PtFeCo3Ni3 in P4mm by PBEsol => density of electronic states g(E) within roughly 0.2 eV on either side of the Fermi level 1.160 states/eV per atom, spin polarization around the Fermi energy -66.04 %, maximum local spin moment 2.727 Bohr magnetons
SnGeSb4Te8, sheet, +4% biaxial strain in its plane by SCAN => calculated minimum direct band gap 0.617 eV
HfTi3O8 in P2, +2% biaxial strain in the (001) plane by GFN1-xTB (tight binding) (remark: doubtful) => effective mass of electrons 4.50 mₑ
Sc6InN7 in C2/m, +6.75% shear strain between [010] and [100] by MACE-MPA-0 (machine-learned potential) => strain energy per atom 26.07 meV/atom, τ 10.62 GPa
Li2ClF in P4/mmm by GW (G₀W₀@PBE) => calculated minimum direct band gap 9.732 eV
CdTe in P63/mmc by SevenNet-0 (machine-learned potential) => volume 29.4 Å3/atom; vs observed: CdTe (F-43m): volume 34.01 Å³/atom (diffraction)
MoPd2NiGe2 in P-4m2 by PBEsol => formation energy per atom -0.19 eV atom⁻¹
Hf4VC5 in I4/mmm by PBEsol => theoretical density 11.82 g/cm^3, ⟨dNN⟩ 2.193 Å, unit-cell parameter a 3.210 Å, c 22.48 Å, mean distance d_avg of the 6 nearest atoms from the V site 2.218 Å
Ba2TiPbO6 in Amm2 by PBEsol => effective mass of electrons 0.58 mₑ
ErAl2 in Fd-3m by r2SCAN => elastic constant C44 64.56 GPa, maximum local spin moment 3.022 Bohr magnetons, Poisson's ratio (Hill) 0.173, vL (polycrystal) 5.314 km/s, transverse wave speed cT in a polycrystalline solid 3.343 km/s, Debye temperature from elastic constants 406.0 K; vs observed: ordered moment 8.3 μB (for Er, give or take 0.3, at a low temperature, by neutron diffraction, on a powder)
PtCoB2 in P21/m by PBEsol => volume 9.2 Å3/atom
cubic Ag2O in Pn-3m by PBE+U => calculated VBM–CBM gap 0.00 eV; vs observed: band gap 1.4 eV
BaCu2S3 in Cmcm by PBE => density of electronic states g(E) within roughly 0.4 eV on either side of the Fermi level 0.716 states/eV per atom
AgCuAl3 in P3m1 by PBE => calculated VBM–CBM gap 0.00 eV
Na3As-type Rb3As in P63/mmc, -1% biaxial strain in the (0001) plane by PBE => unit-cell parameter a 6.112 Å, c 10.93 Å, theoretical density 3.113 g/cm^3, ⟨dNN⟩ 3.561 Å, minimum distance from Rb to its nearest neighbors 3.529 Å, longest center-to-vertex distance in the Rb coordination polyhedron 3.993 Å; vs observed: unstrained Rb3As (Na3As type, P63/mmc): a = 6.057, c = 10.73 Å
Cu4In3GaO8 in P-3m1, +1.5% biaxial strain in the (0001) plane, other dimensions held by PBEsol => ⟨dNN⟩ 1.919 Å, minimum distance from Cu to its nearest neighbors 1.837 Å, longest center-to-vertex distance in the Cu coordination polyhedron 1.838 Å
Co2PBi in P-6m2 by LDA => volume 14.7 Å3/atom
Ba2LaAg3O7 in Pmmm by PBE => volume 16.5 Å3/atom
In4AlAs5 in R3m by LDA => volume 26.7 Å3/atom
rhombohedral Al4C3, -3% biaxial strain in the (0001) plane by CHGNet 0.3.0 (machine-learned potential) => lowest Γ-point phonon frequency excluding acoustic modes (imaginary reported as negative) 150.4 cm-1
BaHfTi2O7 in Imma by PBEsol => calculated VBM–CBM gap 2.56 eV
Sn2Ge5Si in R3m, -3% biaxial strain in the (0001) plane by GFN1-xTB (tight binding) => strain energy per atom 13.28 meV/atom, mean biaxial stress (tension positive) -2.563 GPa
Hf2Sn2S7Se in Cm, -1% biaxial strain in the (001) plane by HSE06@PBE => calculated minimum direct band gap 0.834 eV
CsNaCd8Bi6 in Pmmm by PET-OMat-S (machine-learned potential) (remark: without LO-TO splitting) => highest phonon wavenumber at q = 0 (without LO–TO splitting) 114 cm-1
Cd2ZnSeTe2 in Imm2, +3% biaxial strain in the (100) plane, other dimensions held by PBEsol => calculated minimum direct band gap 0.234 eV
GaSbSe2Te in R3m by PBE+D3(BJ) => formation energy per atom -0.24 eV atom⁻¹
WCo2Ni2Si7 in R3m, +1% biaxial strain in the (0001) plane by SevenNet-l3i5 (machine-learned potential) => volume 13.5 Å3/atom
HfSiO4 in I-4m2, -1.5% biaxial strain in the (001) plane by SevenNet-l3i5 (machine-learned potential) => volume 11.4 Å3/atom; vs observed: unstrained HfSiO4 (I41/amd): volume 10.73 Å³/atom (diffraction)
Cd2Zn3Se3Te2 in R3m by MACE-MPA-0 (machine-learned potential) => formation energy per atom -0.57 eV atom⁻¹
SbAlNP in R3m by LDA => formation energy per atom -0.37 eV atom⁻¹
Au2ClBr in P3m1 by PBEsol => calculated VBM–CBM gap 0.00 eV
NbMo in Cmmm by LAK => volume 17.6 Å3/atom